Computed values

Compound & Symmetry & System & experimental value & Theory & Remark & Result \\
\hline
SnPtS₂Se₂ & P3m1, #156 & +1.2% uniaxial deformation along [11̄00] & - & MACE-MPA-0+D3(BJ) (machine-learned potential) & - & energy difference ΔE with respect to the unstrained lattice 1.087 meV atom⁻¹; uniaxial tensile stress (negative in compression) 1.309 GPa \\
SnO & Fm3̄m, #225 & - & SnO (P4/nmm): density = 6.45 g/cm³ (given as specific gravity) & PBE & - & D_calc 6.674 g cm⁻³; mean nearest-neighbour distance 2.559 angstrom; lattice parameter a 5.118 angstrom; mean distance between the tin site and the 6 closest atoms 2.559 angstrom \\
C14 TiZn₂ & - & -3% equibiaxial strain in (0001) & - & PBEsol & - & energy difference ΔE with respect to the unstrained lattice 24.44 meV atom⁻¹; average in-plane stress (σ_xx + σ_yy)/2 (tensile > 0) -9.090 GPa \\
monoclinic AlNbO₄ & C2/m, #12 & - & - & MACE-MPA-0 (machine-learned potential) & - & cell volume per atom 12.3 Å³ per atom \\
GaAlO3 & R3c & +0.8% uniaxial strain along [0001] & - & MACE-MPA-0 (machine-learned potential) & - & energy difference ΔE with respect to the unstrained lattice 0.578 meV atom⁻¹; uniaxial tensile stress (negative in compression) 2.493 GPa \\
HgZn₅Te₆ & Cm, #8 & - & - & HSE06@PBE & - & calculated electronic band gap 1.64 eV \\
Sn₃Si₅ & Amm2, #38 & - & - & PBEsol & - & lattice parameter a 4.071 angstrom; cell length b 8.291 angstrom; c lattice constant 11.80 angstrom; D_calc 4.140 g cm⁻³; mean nearest-neighbour distance 2.466 angstrom \\
In₂PAs & P3m1, #156 & - & - & PBE+D3(BJ) & - & cell volume per atom 27.3 Å³ per atom \\
6H-ZnS & P6₃mc, #186 & initial structure: P63mc, variant 2 & ZnS (16-layer polytype, P63mc): volume = 19.78 Å³/atom (diffraction) & PET-MAD-S 1.6 (machine-learned potential) & - & cell volume per atom 19.6 Å³ per atom \\
ZrAg₅Sn₂ & Pmm2, #25 & - & - & PET-OMAD-S (machine-learned potential) & doubtful: it relaxed to a cell whose proportions differ from the given one's by over 8% & cell volume per atom 18.7 Å³ per atom \\
umangite (Cu₃Se₂) & - & [001]–[110] shear strain: +2.25% & - & LDA & - & DOS within ~0.2 eV of E_F 0.795 states/eV per atom \\
BaAuInAs₂ & P3m1, #156 & +3% uniaxial deformation along [0001] & - & rev-vdW-DF2 & - & calculated electronic band gap 0.00 eV \\
Sb4S3SeTe2 & - & sheet, +2% uniaxial strain along a shortest lattice vector & - & PBEsol & - & calculated electronic band gap 0.57 eV \\
Ge₂VSbTe₅ & P3m1, #156 & - & - & SCAN & - & net spin moment 0.24 μB/atom \\
GaAlN₂ & Pmc2₁, #26 & -3% uniaxial deformation along [010] & - & r²SCAN & without LO-TO splitting & maximum zone-center phonon frequency (no LO-TO splitting) 749 cm⁻¹ \\
Sn₂GeSiO₈ & Pmmm, #47 & - & - & PBE & - & aggregate shear-wave velocity V_S 4.060 km s⁻¹; Θ_D (elastic) 609.0 K \\
TiN & - & [001]–[110] shear strain: +3% & - & GFN1-xTB (tight binding) & without LO-TO splitting & maximum zone-center phonon frequency (no LO-TO splitting) 287 cm⁻¹ \\
MoSeTe & P6̄m2, #187 & - & - & MACE-MPA-0+D3(BJ) (machine-learned potential) & - & K_0 48 GPa \\
InGaNAs & R3m, #160 & - & - & PBEsol & - & cell volume per atom 18.9 Å³ per atom \\
SnSiO₄ & P2₁, #4 & - & - & PBE & - & cell volume per atom 18.5 Å³ per atom \\
Y₂InN₃ & P3̄m1, #164 & keeping the Sc₂InN₃ lattice & - & PET-MAD-S 1.6 (machine-learned potential) & - & shear modulus (VRH average) 158.5 GPa; E_VRH 408.1 GPa; C11 544.5 GPa; C12 209.1 GPa; C13 224.3 GPa; C33 473.5 GPa \\
Na3BrI2 & P-3m1 & +2% biaxial strain in the (0001) plane & - & PBE & - & energy difference ΔE with respect to the unstrained lattice 1.773 meV atom⁻¹; average in-plane stress (σ_xx + σ_yy)/2 (tensile > 0) 0.547 GPa \\
MnFe₂ & Fmmm, #69 & [001]–[100] shear strain: +4.5% & - & AM05 & - & net spin moment 1.74 μB/atom \\
InAlPSb & Pmm2, #25 & under uniaxial strain of -3% in the [001] direction, other dimensions fixed & - & PBEsol & - & energy difference ΔE with respect to the unstrained lattice 6.537 meV atom⁻¹; uniaxial tensile stress (negative in compression) -2.594 GPa \\